Computed values

With DFT (PBEsol), we obtain for trigonal Al2CuCo3 (space group P3m1) (at 6 GPa) a lattice parameter along the a axis of 2.573 Å, a lattice parameter c of 11.78 Å, a calculated density of 7.235 g/cm^3, a mean nearest-neighbour distance of 2.429 Å, a shortest center-to-vertex distance in the Cu coordination polyhedron of 2.493 Å and a largest Cu–ligand distance in the first coordination shell of 2.573 Å.
Calculations on monoclinic CuAg2S2 (space group P21/c) with DFT (PBEsol) yield a lattice parameter along the a axis of 3.436 Å, a b-axis length of 8.227 Å, a lattice parameter c of 6.405 Å, a calculated density of 6.589 g/cm^3, a mean nearest-neighbour distance of 2.363 Å and a β (conventional cell) of 107.1 °.
Calculations on Sn4SO7 (space group R3) with r2SCAN meta-GGA yield a lattice parameter along the a axis of 7.588 Å, a lattice parameter c of 8.740 Å, a calculated density of 7.075 g/cm^3 and a mean nearest-neighbour distance of 2.119 Å.
Calculations on rhombohedral Ni4CrNa5O10 (space group R-3m) with PBE+U yield a lattice parameter along the a axis of 3.009 Å and a lattice parameter c of 79.88 Å.
Calculations on hexagonal AuAgK2S2 (space group P-6m2) (P-6m2 order with 0% unlike pairs) with DFT (PBEsol) yield a lattice parameter along the a axis of 4.265 Å, a lattice parameter c of 9.244 Å, a calculated density of 5.100 g/cm^3 and a mean nearest-neighbour distance of 2.764 Å.
Experimentally, RbPrS2 (R-3m) has a = 4.222, c = 22.87 Å (α-NaFeO2 type, X-ray diffraction). With DFT (PBEsol), we obtain for RbPrS2 (space group R-3m) a lattice parameter along the a axis of 4.149 Å, a lattice parameter c of 22.67 Å, a calculated density of 4.281 g/cm^3 and a mean nearest-neighbour distance of 2.942 Å.
In experiments on TeF6 (phase not stated) at ambient pressure, the density is 4.006 g/cm³ (82 K). Calculations on cubic tellurium(VI) fluoride (space group Im-3m) (at 6 GPa) with HSE06+D3 yield a lattice parameter along the a axis of 5.876 Å, a calculated density of 3.954 g/cm^3, a mean nearest-neighbour distance of 1.812 Å and a ⟨d⟩ from the Te site to its 6 NNs of 1.812 Å.
Calculations on tetragonal Ni2Pt3Co2 (space group I4mm) (+1.2% uniaxial strain along [110]) with r2SCAN meta-GGA yield a lattice parameter along the a axis of 2.688 Å, a lattice parameter c of 24.93 Å, a calculated density of 15.13 g/cm^3, a mean nearest-neighbour distance of 2.536 Å and a largest Co–ligand distance in the first coordination shell of 2.688 Å.
In experiments on Ni3Nb (Pmmn), a = 4.26, b = 5.116, c = 4.565 Å (diffraction, on the paper's own axes). Calculations on orthorhombic Ni3Nb (space group Pmmn) with r2SCAN meta-GGA yield a lattice parameter along the a axis of 4.215 Å, a b-axis length of 5.064 Å, a lattice parameter c of 4.512 Å, a calculated density of 9.276 g/cm^3 and a mean nearest-neighbour distance of 2.503 Å.
With r²SCAN+D3(BJ), we obtain for trigonal ReWS2Se2 (space group P3m1) a lattice parameter along the a axis of 3.245 Å, a lattice parameter c of 12.55 Å, a calculated density of 8.590 g/cm^3 and a mean nearest-neighbour distance of 2.438 Å.
With HSE06 hybrid DFT, we obtain for triclinic GaAlAg2STe3 (space group P1) a lattice parameter along the a axis of 6.169 Å, a b-axis length of 6.291 Å, a lattice parameter c of 7.224 Å, a calculated density of 5.347 g/cm^3 and a mean nearest-neighbour distance of 2.492 Å.
Calculations on monoclinic Fe5VS8 (space group Pm) (at 20 GPa) with r2SCAN meta-GGA yield a lattice parameter along the a axis of 8.081 Å, a b-axis length of 3.115 Å, a lattice parameter c of 8.219 Å, a calculated density of 5.378 g/cm^3, a mean nearest-neighbour distance of 2.156 Å and a shortest center-to-vertex distance in the V coordination polyhedron of 2.173 Å.